[PBEsol] CoRu [Cmcm, no. 63]: B0 = 318 GPa
[PBEsol] Pb2ZrTiO6 [Pmm2], started as Pmm2 (remark: doubtful): hole effective mass mh* harmonically averaged over directions = 0.519 m0
[PBE0] α-CsPbI3 [Pm-3m, no. 221]: calculated bandgap energy = 2.7 eV
[PBE] Nb5MoC3N3 [P3m1]: calculated bandgap energy = 0.0 eV
[PBEsol] Ta3WC4 [R-3m, no. 166], +2% uniaxial deformation along [0001], cell otherwise fixed: density of states N(E) averaged over approximately EF ± 0.2 eV = 0.349 states/eV per atom, E_strained − E_unstrained = 7.663 meV atom⁻¹, σ_uniaxial (tensile > 0) = 11.24 GPa
[PET-OMat-S+D3(BJ) (machine-learned potential)] CdMgBr2I2 [Pmm2], +1.2% shear strain between [010] and [001]: E_strained − E_unstrained = 0.126 meV atom⁻¹, shear stress τ = 0.087 GPa
[RPBE] LaYRu4Sb4 [C2/m, no. 12]: density of states N(E) averaged over approximately EF ± 0.2 eV = 0.470 states/eV per atom
[PET-OMat-S (machine-learned potential)] RuCo2NiSi8 [R3m]: lowest zone-centre optic mode frequency (negative when imaginary) = 73.72 cm⁻¹
[r2SCAN+rVV10] CoCl2 [C2/m]: magnetization M = 0.0 Bohr magnetons per atom
[rSCAN] GaTa [Cmmm, no. 65], -3% [010] uniaxial strain: density of states N(E) averaged over approximately EF ± 0.2 eV = 0.348 states/eV per atom, mean Fermi speed = 6.146 10⁵ m/s, σ_uniaxial (tensile > 0) = -3.376 GPa
[PBE] Zn2Cd2Se3Te [Pmm2, no. 25]: E_f = -0.6 eV per atom
[PBE+D3(BJ)] NaMgP [P63mc, no. 186], under biaxial strain of +2.25% in the (0001) plane, other dimensions fixed: calculated bandgap energy = 1.0 eV
[SevenNet-0+D3(BJ) (machine-learned potential)] In2SeS [P-6m2, no. 187]: c44 = 7.51 GPa, polycrystalline Poisson's ratio ν (Hill average) = 0.328
[PBE] GeSi5N8 [I-4], +1.6% biaxial strain in the (001) plane: average in-plane stress (tensile positive) = 5.540 GPa
[PBE0@PBE] YLuO3 [P3m1, no. 156]: calculated minimum direct band gap = 6.662 eV
[r2SCAN+rVV10] orthorhombic FeSe [Cmme, no. 67], -0.75% isotropic strain within the (001) plane: largest single-site spin moment (m_max) = 2.859 Bohr magnetons
[vdW-DF-cx] MgCdSnGeO6 [R3], -3% biaxial strain in the (0001) plane: hole effective mass mh* harmonically averaged over directions = 1.728 m0, E_strained − E_unstrained = 22.37 meV atom⁻¹, average in-plane stress (tensile positive) = -10.86 GPa
[PBEsol] HfZrTi2O8 [Imm2, no. 44]: unit-cell edge length a = 6.669 Å, unit cell dimension b = 6.680 Å, cell parameter along the c axis = 6.172 Å, volumetric mass density = 5.960 g/cm³, mean nearest-neighbour distance = 1.964 Å, shortest bond length from Hf to its first coordination sphere = 2.053 Å
[PBEsol] La2Ag4AlGa [R-3m, no. 166]: density of states N(E) averaged over approximately EF ± 0.2 eV = 0.401 states/eV per atom
[HSE06] BaCd2P2 [P-3m1, no. 164], under biaxial strain of +1.6% in the (0001) plane, other dimensions fixed: calculated bandgap energy = 1.1 eV [observed: unstrained BaCd2P2 (P-3m1): band gap = 1.51 eV (extrapolated with Varshni's formula, for 0 K, by photoluminescence)]
[rev-vdW-DF2] Bi2FeAlO6 [Pmm2] (remark: not the ground state): maximum distance from Bi to its first-shell neighbors = 2.334 Å
[r²SCAN] Au2ZnSiS4 [I-42m], at 4 GPa: V/N = 20 A^3/atom
[SevenNet-l3i5 (machine-learned potential)] Hg4ZnSeTe4 [I-4, no. 82]: G_VRH = 13.40 GPa, E_VRH = 35.89 GPa, c11 = 51.36 GPa, c12 = 27.78 GPa, c13 = 32.20 GPa, c33 = 47.12 GPa
[PBEsol] CuAu-I-type Ga2AsSb, +1% isotropic strain within the (001) plane (remark: without LO-TO splitting): highest Γ-point phonon frequency = 239 cm⁻¹
[SevenNet-l3i5+D3(BJ) (machine-learned potential)] LiNbO3 [C2/m, no. 12]: V/N = 12 A^3/atom [observed: LiNbO3 (R3c): volume = 10.61 Å³/atom (293 K, diffraction)]
[HSE06@PBE] B2S3 [R-3c]: calculated minimum direct band gap = 2.182 eV
[PET-MAD-S 1.6 (machine-learned potential)] GaNbS4 [R-3m, no. 166] (remark: without LO-TO splitting): highest Γ-point phonon frequency = 385 cm⁻¹
[PBE+U] DyAgCrO4 [P4/nmm, no. 129]: V/N = 13 A^3/atom
[r²SCAN] GaAl4As5 [Cm], -1% uniaxial strain along [001]: maximum distance from As to its first-shell neighbors = 2.459 Å, mean transverse normal strain = 0.196 %
[PBEsol] NaAg2 [Fd-3m, no. 227]: unit-cell edge length a = 7.847 Å, volumetric mass density = 6.562 g/cm³, mean nearest-neighbour distance = 2.934 Å [observed: a = 7.95 Å (quoted from Feschotte and Spitz)]
[PBE] Ag3Cu3Sn2 [Amm2, no. 38], -2% isotropic strain within the (010) plane: V/N = 17 A^3/atom
[PBE] Ga2PAs [P3m1, no. 156]: V/N = 22 A^3/atom